Simulation summary

Within r²SCAN, BaYCuS3 in Cmcm (+2.25% shear strain between [001] and [010]) is found to have an εs of 14.0.
BeCdSi2P4 in I-4 was studied in r²SCAN, where its εs equals 11.2.
Experiment gives Ga2O3 (alpha, corundum, R-3c) a static permittivity of 12.14 (film, in the basal plane, 300 K, infrared ellipsometry with LST relation). Within GGA-PBEsol, alpha-gallium oxide in R-3c (-1.2% biaxial strain in the (10-10) plane) is found to have an εs of 14.5.
In the lab, unstrained CaO (Fm-3m) shows a static permittivity of 12.2 (single crystal, 298 K). Within N12, calcium oxide (+1.6% biaxial strain in the (111) plane) is found to have an εs of 17.8.
KHClI in Pm (at 2 GPa) was studied in r²SCAN, where its εs equals 9.4.
As measured, YVO4 (I41/amd) has a static permittivity of 9.9 (polycrystal, microwave dielectric measurement). scheelite-type yttrium orthovanadate in I41/a was studied in r²SCAN, where its εs equals 15.6.
LiNbO3-type ZnSnO3 in R3c (+3% biaxial strain in the (11-20) plane) was studied in GGA-PBEsol (remark: doubtful), where its εs equals 18.7.
Within r²SCAN, Th4N4Cl3F in Cm is found to have an εs of 12.0.
Within r²SCAN, AlIn3GeO8 in Cm (on the lattice of AlGa3GeO8) is found to have an εs of 11.6.
Within GGA-PBEsol, MgZn2F6 in P-31m (at 16 GPa) is found to have an εs of 7.5.
SrInAlTeSe3 in Aem2 was studied in GGA-PBEsol, where its εs equals 11.5.
ordered Al0.5In0.5N in P-4m2 was studied in r²SCAN, where its εs equals 10.1.
Within r²SCAN, CsAgBr2 in R-3m is found to have an εs of 8.8.
Within r²SCAN, LiLa2AuO2Te2 in P-4m2 (+1.5% biaxial strain in the (001) plane, other dimensions held) is found to have an εs of 23.7.
ordered Cs0.5K0.5HS in Pm was studied in r²SCAN, where its εs equals 8.4.
BaZnOTe in P3m1 was studied in GGA-PBEsol, where its εs equals 13.5.
Within GGA-PBEsol, CsLiCd3O4 in Cm (remark: doubtful) is found to have an εs of 14.2.
In experiments on SrSnO3 (perovskite, Pnma), the static permittivity is 18 (ceramic, 293 K, at 1 MHz). Within r²SCAN, strontium stannate in Cmcm is found to have an εs of 11.8.
Within GGA-PBEsol, Rb2TlInO4 in P2/m (-1% biaxial strain in the (010) plane) is found to have an εs of 12.6.
Within r²SCAN+D4, CsAcTeSe in R3m is found to have an εs of 10.8.
Ga4B2N4AsP in Cm was studied in GGA-PBEsol (remark: doubtful), where its εs equals 12.4.
KScS2 in R-3m was studied in r²SCAN, where its εs equals 13.0.
CsLuO2 in P63/mmc was studied in GGA-PBEsol, where its εs equals 17.7.
ZnInPS in R3m (on the lattice of ZnGaPS) was studied in GGA-PBEsol (remark: doubtful), where its εs equals 10.5.